Computed values

chalcopyrite CdSiAs2 (I-42d); r2SCAN+rVV10; net moment: 0.00 μB per atom
WMoO4 (Cmmm); r2SCAN+U; shear modulus: 100 GPa; Young's modulus: 261 GPa
1T-LiTiS2(10-10) surface; r2SCAN+rVV10; work function: 4.65 eV
ScZnAl2 (P4/mmm); DFT-r2SCAN; shear modulus: 76 GPa; Young's modulus: 179 GPa
Mg3ZnS4 (P-43m); DFT-r2SCAN; mean electron mass: 0.27 electron masses
ScRu6P4 (P-6m2); G₀W₀@r2SCAN; lifetime of electrons at 2 eV by G0W0: 10.4 fs; inelastic mean free path of electrons at 2 eV by G0W0: 1.4 nm; inelastic mean free path of electrons at 5 eV by G0W0: 0.6 nm; lifetime of holes at 2 eV by G0W0: 4.3 fs; inelastic mean free path of holes at 2 eV by G0W0: 0.7 nm
Sc5Sb4S (I4/m); DFT-r2SCAN; volume: 23.9 Å³ per atom
Ni6GaAs (P4/mmm), wavelength: 1240, thickness: 10; DFT-r2SCAN; least plasma energy over polarisations: 2.02 eV; ratio of the second-greatest to the greatest of the three principal plasma energies: 1; reflectance at 1240 nm: 69 %; plasmonic quality −ε1/ε2 at 1240 nm: 0.00; lightness L*: 86; redness a*: -1
La3As2Cl (Immm); DFT-r2SCAN; energy of formation: -1.93 eV per atom
Cu4TiTe4(100) surface (P-43m); DFT-r2SCAN (remark: may be polar); surface energy: 0.92 J/m²
SrSc2O4 (Cmcm); Boltzmann equation in r2SCAN; share of the lattice thermal conductivity that is tunnelling between modes at 300 K by the Boltzmann equation in r2SCAN: 4.93 %; ratio of the lattice thermal conductivity in r2SCAN at 300 K in the best direction to that in the worst: 1.63; lattice thermal conductivity in r2SCAN at 300 K in the worst direction: 6.90 W/(m K); mean width of the phonons, as a share of their frequency, in r2SCAN at 300 K: 1.9 %; mean lattice thermal conductivity at 300 K by the Boltzmann equation in r2SCAN: 8.69 W/(m K)
Pt2Sn (I4/mmm); DFT-r2SCAN; bulk modulus: 170 GPa
YHg3(11-20) surface (P63/mmc); DFT-r2SCAN (remark: perhaps lowered by a distortion); surface energy: 0.73 J/m²
CuS2 (Pnnm); r2SCAN+rVV10; energy of formation: -0.21 eV per atom
27R-SiC; DFT-r2SCAN; volume: 10.3 Å³ per atom [measured: volume = 10.34 Å³/atom (27-layer polytype, diffraction)]
Pr3ScO6 (R-3); DFT-HSE06; density: 5.84 g/cm³; energy above competing phases: 19 meV/atom
Sb2SiTe4 (R-3m), (0001) surface; r2SCAN+rVV10; surface energy: 0.16 J/m²
YInTe2 (R-3m); Boltzmann equation in r2SCAN+rVV10 (remark: without scattering by electrons); ratio of the best direction's lattice thermal conductivity to the worst's at 300 K by the Boltzmann equation in r2SCAN: 1.33; lattice thermal conductivity in its worst direction at 300 K by the Boltzmann equation in r2SCAN: 1.12 W/(m K); mean lattice thermal conductivity in r2SCAN with dispersion forces at 300 K: 1.37 W/(m K)
CaMg4Ag2 (I4/mmm); r2SCAN, with independent particles; film's extinction coefficient k at 193 nm: 1.41; film's refractive index n at 193 nm: 0.57; thickness for an optical density of 3 at 193 nm: 83 nm
Li3TbP2 (P-3m1); DD-r2SCANH (remark: 4f levels left out); calculated band gap: 0.88 eV
OsGa3 (P42/mnm); DFT-r2SCAN; density: 9.30 g/cm³; energy above competing phases: -144 meV/atom; cohesive energy: 4.45 eV/atom
Nd6Zn5 (Immm); DFT-r2SCAN (remark: 4f levels left out); calculated band gap: 0.00 eV
Th2S3-type Ti2O3; r2SCANh; calculated least direct gap: 0.93 eV; density: 5.35 g/cm³; energy above competing phases: 11 meV/atom [measured: Ti2O3 (R-3c): density = 4.486 g/cm³ (298 K)]
Cu2ZnSiTe2S2 (C2); r2SCAN+rVV10; largest acousto-optic figure of merit for longitudinal sound: 17.22 10⁻¹⁵ s³/kg; largest Brillouin figure n⁷p²/ρv: 345.1 10⁻⁹ m² s/kg; change of the mean refractive index with pressure: -2.55 10⁻³ per GPa; largest stress-optic coefficient: 45.6 per TPa